DFT results

compound	symmetry	case	measured	method	mean atomic volume [Å3/atom]
ordered Na<sub>0.5</sub>Li<sub>0.5</sub>NbO<sub>3</sub>	R3	+1% biaxial strain in the (0001) plane	-	MACE-MPA-0 (machine-learned potential)	12.2
rutile GeO<sub>2</sub>	-	-2% biaxial strain in the (001) plane	unstrained GeO2 (P42/mnm): volume = 9.21 Å³/atom (diffraction)	PET-OMat-S (machine-learned potential)	9.5
ordered Ga<sub>0.8</sub>Al<sub>0.2</sub>P<sub>0.4</sub>As<sub>0.6</sub>	R3m	-	-	PW91	22.8
Sc2InN3	P-3m1	at 3 GPa	-	GGA-PBE	11.8
WSn2ReS8	P3m1	-	-	PBE+D3(BJ)	19.5
Sn<sub>2</sub>CSi	P3m1	+2.4% uniaxial strain along [0001]	-	PET-OMat-S (machine-learned potential)	22.3
shandite-type Pb<sub>2</sub>Pd<sub>3</sub>S<sub>2</sub>	-	+1% uniaxial strain along [11-20]	-	PET-MAD-S 1.6 (machine-learned potential)	20.9
WTiGe<sub>2</sub> (tungsten titanium germanide)	Pmm2	-2.25% uniaxial strain along [001]	-	GGA-PBEsol	15.3
YGa2N3	P21/m	-	-	r²SCAN+SOC	13.0
Hf<sub>2</sub>TiSnS<sub>8</sub> (hafnium titanium tin sulfide)	Cm	-1.5% biaxial strain in the (100) plane	-	PBE+D3(BJ)	20.6
TiO<sub>2</sub> (titanium oxide)	P3<sub>1</sub>21	-	TiO2 (P42/mnm): volume = 10.41 Å³/atom (diffraction)	GFN1-xTB (tight binding)	17.0
TiNbC<sub>2</sub> (titanium niobium carbide)	Fd-3m	-	-	PET-OMat-S (machine-learned potential)	10.8
ordered K<sub>3</sub>Ta<sub>0.5</sub>Nb<sub>0.5</sub>Se<sub>8</sub>	C2	-	-	GGA-PBE	31.7
Hf<sub>4</sub>Co<sub>7</sub>Ge<sub>6</sub> (hafnium cobalt germanide)	Im-3m	-	-	r²SCAN	13.8
LaNdH<sub>6</sub> (lanthanum neodymium hydride)	R-3m	+1.5% biaxial strain in the (0001) plane	-	DFT-LDA	9.9
Ga<sub>5</sub>InN<sub>6</sub> (gallium indium nitride)	P3m1	-0.5% biaxial strain in the (0001) plane	-	GFN1-xTB (tight binding)	13.5
YHF	F-43m	at 12 GPa	-	optB86b-vdW	11.7
ScPt<sub>2</sub>In<sub>3</sub> intermetallic	R3m	-	-	WC	21.7
ordered Ni<sub>2</sub>Ge<sub>0.5</sub>Si<sub>0.5</sub>	Pmc2<sub>1</sub>	-	-	SevenNet-l3i5 (machine-learned potential)	11.4
ordered GaAs<sub>0.6</sub>Sb<sub>0.4</sub>	R3m	at 4 GPa	-	GGA-PBE	24.6
CuGeO<sub>2</sub>	P4/nmm	at 2.5 GPa	-	DFT-LDA	13.2
matlockite (PbFCl)	-	at 2 GPa	PbFCl (P4/nmm) at ambient pressure: volume = 20.40 Å³/atom (diffraction)	GGA-PBEsol	19.2
BaPbSn<sub>2</sub>O<sub>6</sub> (barium lead tin oxide)	Amm2	+1% biaxial strain in the (001) plane	-	optB88-vdW	14.9
wurtzite ZnTe	-	-	volume = 27.59 Å³/atom (diffraction)	AM05	28.2
ZrTaNb<sub>2</sub>N<sub>4</sub> (zirconium tantalum niobium nitride)	P-6m2	+3% uniaxial strain along [0001]	-	GGA-PBEsol	10.9
SiGe	P21/m	+2% biaxial strain in the (001) plane	-	GFN1-xTB (tight binding)	23.7
ordered Cd<sub>2</sub>P<sub>3</sub>I<sub>0.5</sub>Cl<sub>0.5</sub>	C2	-	-	vdW-DF-cx	22.6
PtNiAl3	P3m1	+2% biaxial strain in the (0001) plane	-	MACE-MPA-0 (machine-learned potential)	15.5
MoCoNiSi<sub>6</sub> (molybdenum cobalt nickel silicide)	I4mm	-1.5% biaxial strain in the (001) plane	-	GGA-PBE	13.8
SiC	Cm	-	SiC (R3m): volume = 10.33 Å³/atom (diffraction)	r²SCAN	10.6
ordered Hf<sub>0.25</sub>Zr<sub>0.75</sub>C	Pm-3m	+2.4% biaxial strain in the (110) plane	-	PET-OMat-S (machine-learned potential)	13.4
BaCaF4	R-3m	-0.75% biaxial strain in the (11-20) plane	-	GGA-PBEsol	16.3